Computed values

Compound	Symmetry	Case	Theory	Remark	Result	experiment
CO₂	P4₂/mnm	at 4 GPa	PBEsol+D3(BJ)	without LO-TO splitting	highest optical phonon frequency at Γ 2371 cm^-1	CO2 (alpha-CO2 (cubic), Pa-3): highest zone-centre phonon = 2344 cm⁻¹ (film, 65 K, infrared transmission spectroscopy)
Pb₃H₄Br₂	P3̄m1	-	hybrid DFT (HSE06)	-	mass density 6.385 g/cc; average nearest-neighbor distance ⟨d_NN⟩ 2.588 angstrom; a-axis lattice constant 4.137 angstrom; lattice constant c 13.78 angstrom; ⟨d_NN⟩ (H site, 4-fold coordination) 2.498 angstrom	-
NbCu₃Al	Cmcm	-1.5% uniaxial strain along [001]	DFT (PBEsol)	-	electronic DOS in a window of about ±0.2 eV centered on the Fermi energy 0.461 states/eV per atom; E(ε) − E(0) 0.727 meV atom⁻¹; tension-positive uniaxial stress -1.317 GPa	-
C₇H₅N	Pc	-	rVV10	doubtful	hole effective mass (harmonic mean over directions) 7.691 mₑ	-
WNb2Ge2Si4	C2/m	-	LAK	-	electronic DOS in a window of about ±0.2 eV centered on the Fermi energy 0.249 states/eV per atom	-
Ba₆ZnAu	I4/mmm	-	r²SCAN+rVV10	-	ΔH_f -0.23 eV/atom	-
Ce₂NOCl	P2/m	-	DFT (PBEsol)	-	cell volume per atom 18.6 Å³/atom	-
Zr3PdNiCuAl3	P-6	+1.5% biaxial strain in the (11-20) plane, other dimensions held	r²SCAN+rVV10	-	electronic DOS in a window of about ±0.2 eV centered on the Fermi energy 0.556 states/eV per atom; E(ε) − E(0) 7.378 meV atom⁻¹; average in-plane stress (tensile positive) 4.508 GPa	-
Sc₄BiS₃	I4/mmm	-	DFT (r2SCAN)	-	theoretical bandgap energy 0.00 eV	-
Mn₄Co₈ZnIn₃	Pm3̄m	-1% biaxial strain in the (110) plane	DFT (r2SCAN)	-	electronic DOS in a window of about ±0.4 eV centered on the Fermi energy 0.898 states/eV per atom; spin polarization near E_F -43.69 %; highest spin moment of any atom 3.545 μB	-
ordered Al₀.₅Ga₀.₅S	Cm	-	mBJ	-	theoretical bandgap energy 2.47 eV	-
Ti₆Ga₂O	Fm3̄m	-	hybrid DFT (HSE06)	-	cell volume per atom 14.6 Å³/atom	-
BaAuP	I4̄m2	-	HISS	-	K_0 64 GPa	-
ordered Hf₀.₅Zr₀.₅Mn₂	F4̄3m	spins tetrahedral	DFT (LDA)	-	magnetic moment per atom 0.00 μB per atom	-
C₂₆H₁₀F₄S₄	P2₁/c	-	r²SCAN+rVV10	-	hole effective mass (harmonic mean over directions) 4.797 mₑ	-
NaLiHfTeO6	R3	-	SevenNet-l3i5 (machine-learned potential)	without LO-TO splitting	highest optical phonon frequency at Γ 678 cm^-1	-
Ag₂WBr₆	R3̄	-	rev-vdW-DF2	doubtful: a missing or small moment may come from starting with too little spin, or none	ΔH_f -0.55 eV/atom	-
In2CrO6	I-42m	-	DFT (PBEsol)	-	Debye characteristic temperature from elastic data 417.7 K	-
GeSe	P63/mmc	+1.2% biaxial strain in the (10-10) plane	optB88-vdW	-	electronic DOS in a window of about ±0.2 eV centered on the Fermi energy 0.182 states/eV per atom; average Fermi velocity 4.168 10⁵ m/s	-
BeZnPb₂As₄	P1	-	hybrid DFT (HSE06)	doubtful: it includes the strain energy of another functional's geometry	ΔH_f -0.08 eV/atom	-
Ti6AgAu	Pm-3	-	DFT (r2SCAN)	-	electronic DOS in a window of about ±0.2 eV centered on the Fermi energy 0.988 states/eV per atom	-
Ni2AuCuSn4	P312	-	hybrid DFT (HSE06)	-	theoretical bandgap energy 0.00 eV	-
Gd2Mo2O7	C2/m	-	DFT (PBEsol)	-	ΔH_f -2.56 eV/atom	-
Hf₃Te₂Se	C2/m	-	r²SCAN+D3(BJ)	doubtful: two programs disagree under rev-vdW-DF2	lattice constant c 7.074 angstrom	-